cubic InSn (#221) was studied in DFT-PBE, where its volume equals 28 Å³/atom.
CaPd2As2 (I4/mmm) (+2% biaxial strain in the (001) plane) was studied in SevenNet-l3i5 (machine-learned potential), where its volume equals 20 Å³/atom.
Within PET-OMat-S (machine-learned potential), orthorhombic InGaTe₂ (#23) (+2% strain applied along the [100] axis) is found to have a volume of 32 Å³/atom.
B20 RuGe was studied in MACE-MPA-0 (machine-learned potential), where its volume equals 15 Å³/atom.
Within GFN1-xTB (tight binding), trigonal GaAlP₂ (#156) is found to have a volume of 22 Å³/atom.
Within DFT-PBEsol, orthorhombic TiMnGa₂ (#65) ((001) plane strained biaxially by +2.25%) is found to have a volume of 14 Å³/atom.
Within PET-OMat-S (machine-learned potential), TaV2W3 (Cmmm) (-1.5% uniaxial strain along [100]) is found to have a volume of 16 Å³/atom.
Within DFT-PBEsol, rhombohedral PbSiC₂ (#160) is found to have a volume of 14 Å³/atom.
Within PBEsol+D3(BJ), tetragonal KSnClI₂ (#123) (under 4 GPa) is found to have a volume of 34 Å³/atom.
Within DFT-r2SCAN, orthorhombic W₂GeSi₃ (#65) (under 7.5 GPa) is found to have a volume of 13 Å³/atom.
Within PET-MAD-S 1.6 (machine-learned potential), Pt2In3Al (Cmmm) (-4.5% biaxial strain in the (001) plane) is found to have a volume of 20 Å³/atom.
hexagonal ZrMoS₄ (#187) was studied in GFN1-xTB (tight binding) (remark: doubtful: it relaxed to a cell whose proportions differ from the given one's by over 8%), where its volume equals 19 Å³/atom.
trigonal Au₂CuSn₃ (#164) was studied in DFT-r2SCAN, where its volume equals 21 Å³/atom.
Within DFT-PBEsol, monoclinic SnGe₃S₄ (#12) ((001) plane strained biaxially by -1%) is found to have a volume of 20 Å³/atom.
tetragonal SrCaRu₂O₆ (#121) (-1.5% strain applied along the [110] axis) was studied in PET-OMat-S (machine-learned potential), where its volume equals 12 Å³/atom.
C49 titanium disilicide ((001) plane strained biaxially by -0.75%) was studied in PET-OMat-S (machine-learned potential), where its volume equals 14 Å³/atom. As measured, unstrained TiSi2 (Fddd) has a volume of 14.14 Å³/atom (diffraction).
Within rev-vdW-DF2, monoclinic Ag₄Ga₄SSe₇ (#6) is found to have a volume of 24 Å³/atom.
Within CHGNet 0.3.0 (machine-learned potential), TiSiC2 (P63mc) (at 12 GPa) is found to have a volume of 11 Å³/atom.
Within DFT (LDA), tetragonal SnSiGe₂ (#115) ((001) plane strained biaxially by +2%) is found to have a volume of 25 Å³/atom.
orthorhombic HfGeSi (#22) was studied in PET-OMat-S (machine-learned potential), where its volume equals 17 Å³/atom.
tetragonal HfZr₂TiS₈ (#121) was studied in MACE-MPA-0 (machine-learned potential), where its volume equals 21 Å³/atom.
Within DFT-PBE, RbInTe2 (I4/mcm) is found to have a volume of 38 Å³/atom.
cubic Ni₂MnGa (#225) ((111) plane strained biaxially by +4.5%) was studied in DFT-PBEsol, where its volume equals 12 Å³/atom.
Within DFT (LDA), monoclinic GaB₂N₂As (#8) ((001) plane strained biaxially by -1.2%) is found to have a volume of 10 Å³/atom.